| crystal | system | functional | electronic density of states near the Fermi level (within about 0.4 eV) [states/eV per atom] | spin polarization near EF [%] | largest single-site spin moment (m_max) [μB] | experimental value |
|---|---|---|---|---|---|---|
| γ-Ni | spins ferromagnetic | PBE | 1.489 | -65.33 | 0.656 | Ni (Fm-3m): ordered moment 0.62 μB (for Ni, neutron scattering) |